[LDA+U] rhombohedral AuLuO2 in R-3m, no. 166: calculated direct gap E_g,dir = 2.496 eV
[PBE0] rhombohedral ordered Mg0.25Cd0.5Zn0.25Te in R3m, no. 160: calculated direct gap E_g,dir = 2.384 eV
[M11] AgInTe2 in I-42d, -2.4% biaxial strain in the (100) plane, other dimensions held: calculated direct gap E_g,dir = 5.157 eV [measured: unstrained AgInTe2 (I-42d): smallest direct gap = 1.12 eV (300 K, absorption)]
[HSE06+D3(BJ)] C2H2O4 in P21/c: calculated direct gap E_g,dir = 5.332 eV
[DD-PBE0] monoclinic La4N2S3 in C2/c, no. 15, +3% uniaxial strain along [010]: calculated direct gap E_g,dir = 2.798 eV
[HSE06] monoclinic GeK2Na2O4 in C2/m, no. 12, on the lattice of K2Na2SnO4: calculated direct gap E_g,dir = 2.145 eV
[GW (G0W0@PBEsol)] trigonal CaF6Sn in P312, no. 149: calculated direct gap E_g,dir = 9.748 eV
[HSE06] monoclinic InSSe in P21/c, no. 14: calculated direct gap E_g,dir = 2.418 eV
[HSE06] Cu3PSe4 in P-43m, +1% biaxial strain in the (001) plane (remark: doubtful): calculated direct gap E_g,dir = 0.674 eV [measured: unstrained Cu3PSe4 (Pmn21): band gap = 1.35 eV (optical band gap)]
[BEEF-vdW] trigonal CaMg7O8 in P3m1, no. 156: calculated direct gap E_g,dir = 3.490 eV
[PBEsol] tetragonal BiCa2K2Sb in P4mm, no. 99: calculated direct gap E_g,dir = 1.345 eV
[PBEsol] rhombohedral ordered Ge0.5Si0.5C in R3m, no. 160, +0.5% uniaxial strain along [0001]: calculated direct gap E_g,dir = 1.922 eV